Fe-Pt-Ag compound FePt4Ag in P4/mmm, No. 123 by r2SCAN => cell volume per atom 15.1 Å3/atom
La-Rh-In compound La2Rh3In5 in Cmc2_1, No. 36 by r2SCAN => La-5d N(E_F) per eV per La atom 0.67, La-4f N(E_F) per eV per La atom 0.089, Rh-4d N(E_F) per eV per Rh atom 0.47, In-5s N(E_F) per eV per In atom 0.051, In-5p N(E_F) per eV per In atom 0.42
lanthanum gold arsenide (LaAuAs) in P3m1, No. 156 by r2SCAN => unscreened free-carrier plasma energy ħω_p 3.47 eV, lowest principal unscreened plasma frequency 3.34 eV, energy of the lowest-lying plasmon 12.82 eV, interband transition threshold 0.53 eV, opaque-surface solar absorptance α_sol 56 %, visible light transmittance of a 10 nm film 26 %
lanthanum rhenium oxide (La6ReO12) in R-3, No. 148 by r2SCAN => volume magnetization μ_0M 0.038 T
ruthenium rhodium copper silicide (RuRhCuSi) in F-43m, No. 216 by r2SCAN => imaginary part of the interband dielectric function at 0.5 eV 74, imaginary part of the interband dielectric function at 0.75 eV 31, imaginary part of the interband dielectric function at 1 eV 32, imaginary part of the interband dielectric function at 1.25 eV 25, imaginary part of the interband dielectric function at 1.5 eV 14, imaginary part of the interband dielectric function at 2 eV 14
calcium cerium manganese oxide (Ca3CeMn4O12) in Pm, No. 6 by HSE06 => theoretical energy band gap 0.00 eV
Fe5SnP6O24 in R3, No. 146 by r2SCAN+U shifted to the HSE06 gap => ordinary index n_o at 589 nm (E ⊥ c) 1.91, refractive index n_c at 589 nm 1.96
La-Sc-Pt-Sn compound LaScPt2Sn2 in P-3m1, No. 164 by r2SCAN => R at λ = 450 nm 44 %, R at λ = 550 nm 45 %, R at λ = 633 nm 45 %, R at λ = 650 nm 44 %
potassium lead fluoride (KPb2F5) in Cmcm, No. 63 by r2SCAN => number of 3p electrons per potassium atom in filled states 6.0, centre of gravity of the occupied K 3p states with respect to the top of the valence band -11.32 eV, number of 6s electrons per lead atom in filled states 1.9, centre of gravity of the occupied Pb 6s states with respect to the top of the valence band -5.05 eV, number of 6p electrons per lead atom in filled states 0.7, centre of gravity of the occupied Pb 6p states with respect to the top of the valence band -3.60 eV
lithium chromium nitride (Li5Cr2N5) in P-1, No. 2 by r2SCAN => Fermi-level density of states 0.11 per eV per atom
V3Sb(PO4)6 in P1 by r2SCAN => average electron effective mass 27.00 m₀
Mg-Al compound Mg15Al in P-6m2, No. 187 by r2SCAN => cell volume per atom 22.1 Å3/atom
Co2La2O3Se2 in I4/mmm, No. 139 by r2SCAN => maximum local spin magnetic moment μ_spin within a sphere 2.38 μB, stabilization energy of the best altermagnetic state over the best competing magnetic state -42 meV per magnetic atom; vs expt.: ordered moment 3.53 μB (for Co, neutron powder diffraction)
La-Y-Ga compound LaY2Ga in P4/mmm, No. 123 by r2SCAN => average La Bader charge -0.18 e, average Y Bader charge 0.99 e, average Ga Bader charge -1.80 e
Ca2Pd3Zn in R-3m by r2SCAN => average Ca Bader charge 1.33 e, average Pd Bader charge -0.90 e, average Zn Bader charge 0.03 e
Sc-Zr-Au compound Sc2ZrAu6 in C2/m, No. 12 by r2SCAN => principal EFG component V_zz at the Sc site 0.82 ×10²¹ V/m², Sc-site field-gradient asymmetry parameter 0.41, magnitude of e²qQ/h at the Sc site 4.34 MHz, frequency of the uppermost Sc NQR line 0.913 MHz, principal EFG component V_zz at the Zr site 2.45 ×10²¹ V/m², Zr-site field-gradient asymmetry parameter 0.94